Simulation summary

compound  symmetry  case  method  remark  result  experiment
Ni4TiAl3  Im-3m  on the lattice of Ni4Al3Sn  PET-OMat-S (machine-learned potential)  -  longitudinal speed of sound in a polycrystal 5.788 km/s; transverse speed of sound in a polycrystal 3.001 km/s; elastic Debye temperature 425.4 K  -
tetragonal CsSnI₂Br  P4/mmm  P4/mmm ordering  DFT (PBE)  -  volume 47.5 Å³/atom  -
B1 sodium hydride  -  uniaxial ε_[001] = +2.4%, ε⊥ = 0  DFT-LDA  -  electron effective mass 0.45 m_e  -
rhombohedral Sr₃MgSi₈  R32  -  SevenNet-0 (machine-learned potential)  doubtful: it relaxed to a cell whose proportions differ from the given one's by over 8%  shear modulus (Hill average) 6.16 GPa; Young's modulus (Hill average) 17.85 GPa; elastic constant C11 70.87 GPa; elastic constant C12 49.44 GPa; elastic constant C13 52.50 GPa; elastic constant C33 62.26 GPa  -
orthorhombic Re₃B  Cmcm  [100] axis strained uniaxially by -0.8%  DFT (PBE)  -  lattice constant a 2.881 Å; lattice constant b 9.421 Å; lattice constant c 7.367 Å; density 18.92 g/cm³; mean distance to the nearest neighbour 2.232 Å; shortest distance from Re to its first shell of neighbours 2.219 Å  Re3B (Cmcm): a = 2.89, b = 9.313, c = 7.258 Å (diffraction, on the paper's own axes); unstrained Re3B (Cmcm): density = 19.355 g/cm³ (X-ray)
cubic zirconium carbide  Fm3̄m  lattice fixed to that of TiC  SevenNet-l3i5 (machine-learned potential)  -  shear modulus (Hill average) 260.2 GPa; Young's modulus (Hill average) 679.4 GPa; elastic constant C11 1258 GPa; elastic constant C12 244.6 GPa; elastic constant C44 160.8 GPa; Poisson's ratio (Hill average) 0.306  unstrained ZrC (B1, Fm-3m): shear modulus = 178 GPa (300 K); unstrained ZrC (cubic, Fm-3m): Young's modulus = 390 GPa (300 to 700 K); unstrained ZrC (face-centred cubic, Fm-3m): Poisson's ratio = 0.2
tetragonal CoNiIn₂  P4/mmm  ε_biax = -2.4% in the (001) plane  RPBE  -  volume 15.8 Å³/atom  -
tetragonal In₂AlP₂Sb  I4̄m2  ε_biax = +0.75% in the (001) plane  DFT-LDA  -  lowest optical phonon at the zone centre (negative if imaginary) 44.46 cm⁻¹  -
orthorhombic ordered Si₀.₅Ge₀.₅  Pmma  ε_biax = -0.5% in the (001) plane  Tersoff (force field)  without LO-TO splitting  highest zone-center phonon 515 cm-1  Si0.5Ge0.5 (diamond-type random alloy, Fd-3m): highest zone-centre phonon = 490 cm⁻¹ (film, 300 K, Raman scattering)
orthorhombic ordered CdS₀.₇₅Se₀.₂₅  Pmm2  ε_biax = +0.8% in the (001) plane  DFT (PBEsol)  -  computed band gap 0.81 eV  -
cubic MgAg₆Cl₈  Fm3̄m  ε_biax = -0.8% in the (110) plane  DFT (PBEsol)  -  density 4.983 g/cm³; mean distance to the nearest neighbour 2.609 Å; shortest distance from Cl to its first shell of neighbours 2.515 Å; longest distance from Cl to its first shell of neighbours 2.743 Å; strain normal to the (110) plane 1.154 %  -
cubic TiLi₂Al  Fm3̄m  -  DFT (PBE)  -  bulk modulus 59 GPa  -
rhombohedral ordered Ga₀.₄Al₀.₆As₀.₈Sb₀.₂  R3m  ε_biax = +2.4% in the (101̄0) plane  GFN1-xTB (tight binding)  -  energy relative to the unstrained cell 8.341 meV/atom; mean in-plane stress, positive in tension 2.372 GPa  -
Co3O4  Fd-3m  -  r2SCAN meta-GGA  -  magnetic moment 0.00 μB/atom  -
monoclinic NiPdGe₂  P2₁/m  -  SevenNet-0 (machine-learned potential)  -  formation energy -0.39 eV/atom  -
β-Ga2O3  C2/m  -  DFT (PBEsol)  -  energy relative to the R-3c structure -8.68 meV/atom  -
monoclinic Co₂SSb₂O  Pm  ε_biax = -1.5% in the (010) plane  DFT (PBE)  doubtful  density of states within about 0.2 eV of the Fermi level 0.215 states/eV per atom  -
tetragonal niobium pentoxide  I4/mmm  P = 2 GPa  DFT (PBEsol)  -  volume 18.5 Å³/atom  Nb2O5 (C2/c) at ambient pressure: volume = 11.91 Å³/atom (diffraction)
tetragonal RuPt  P4/mmm  ε_biax = -1.6% in the (001) plane  PET-OMAD-S (machine-learned potential)  -  volume 13.9 Å³/atom  -
monoclinic HfSSe  P2/m  -  PBE+D3(BJ)  -  computed smallest direct gap 0.648 eV  -
hexagonal BeLa₂Sb₂Te  P6̄m2  P = 3 GPa  DFT (PBE)  -  computed smallest direct gap 0.687 eV  -
orthorhombic ordered TiSn₀.₅Si₀.₅O₄  Pmmm  P = 4 GPa  r2SCAN meta-GGA  -  longest distance from O to its first shell of neighbours 2.063 Å; change in volume -1.613 %  -
trigonal Mo₃ReS₄Se₄  P3m1  ε_biax = -1.5% in the (0001) plane  PBE+D3(BJ)  -  computed band gap 0.00 eV  -
diopside (CaMgSi2O6)  C2/c  -0.75% uniaxial strain along [010]  DFT (PBE)  -  computed band gap 5.02 eV  -
Pb3C2Ge  P3m1  -  PBE+D3(BJ)  -  volume 22.9 Å³/atom  -
WMoSe4  P-6m2  -  MACE-MPA-0+D3(BJ) (machine-learned potential)  -  volume 20.5 Å³/atom  -
hexagonal V₂STe₂  P6̄m2  antiferromagnetic order between adjacent (112̄0) planes  DFT (PBEsol)  -  density of states within about 0.4 eV of the Fermi level 0.785 states/eV per atom; largest spin moment on one atom 0.996 μB; energy relative to the ferromagnetic start 24.24 meV per V atom  -
BaLaPd4As4  C2/m  -  SevenNet-l3i5 (machine-learned potential)  -  volume 21.0 Å³/atom  -
Al5P3As2  I-4m2  -2.25% biaxial strain in the (110) plane  PET-OMat-S+D3(BJ) (machine-learned potential)  -  energy relative to the unstrained cell 8.192 meV/atom; mean in-plane stress, positive in tension -2.813 GPa  -
HfSnS₂Se₂  -  freestanding sheet, uniaxial ΔL/L0 = -2% along the in-plane direction orthogonal to a shortest lattice vector  r2SCAN meta-GGA  -  energy relative to the unstrained cell 3.266 meV/atom; uniaxial stress, positive in tension -1.259 N/m  -
monoclinic TiPdNi₂Si₄  Pm  ε_biax = -1% in the (001) plane  PET-OMat-S (machine-learned potential)  -  volume 13.8 Å³/atom  -
TaNbAsP  Imm2  -  DFT (PBEsol)  -  volume 16.3 Å³/atom  -